compound & symmetry & system & functional & remark & result & measured \\
\hline
Hf2N2S & P63/mmc & - & PBEsol & without LO-TO splitting & highest Γ-point phonon frequency 634 1/cm & - \\
orthorhombic WMo$_2$Si$_6$ & #21 & -1.5% uniaxial strain along [010] & PBEsol & - & E(ε) − E(0) 3.985 meV atom⁻¹; uniaxial stress (tension positive) -6.428 GPa & - \\
monoclinic ordered In$_{0.5}$Ga$_{1.5}$O$_3$ & #8 & -3% biaxial strain in the (010) plane & PBE & - & volume 11.4 Å^3/atom & - \\
CdZnPt2F12 & P-1 & - & PBE & - & cell parameter a 5.194 Å; cell parameter along the b axis 5.582 Å; c 9.165 Å; ρ 5.881 g/cc; mean NN distance 1.985 Å & - \\
Ba2LaTaO6 & R-3 & - & GW (G₀W₀@PBE) & - & theoretical direct gap E$_g$,dir 5.231 eV & - \\
monoclinic CdHg$_4$ZnSe$_6$ & #8 & - & PET-OMat-S (machine-learned potential) & - & minimum optical phonon frequency ω$_{min}$ at the Γ point (imaginary modes negative) 23.44 1/cm & - \\
zincblende AlN & - & - & PBEsol & - & effective mass of electrons 0.37 m0 & - \\
hexagonal Co$_3$Rh & #187 & - & r2SCAN & - & magnetic moment 1.54 μB per atom & - \\
rhombohedral Sc$_2$CoFeO$_6$ & #146 & - & PET-OMat-S (machine-learned potential) & without LO-TO splitting & highest Γ-point phonon frequency 623 1/cm & - \\
hexagonal CsTiBr$_3$ & #194 & +3% uniaxial strain along [1-100] & PBE & - & volume 33.8 Å^3/atom & unstrained CsTiBr3 (P63/mmc): volume = 32.27 Å³/atom (diffraction) \\
InGaAsSb & R3m & +2% uniaxial strain along [0001], other dimensions held & PBEsol & - & theoretical band gap 0.00 eV & - \\
HgTe & F-43m & - & PBEsol & - & volume 34.5 Å^3/atom & volume = 33.70 Å³/atom (diffraction) \\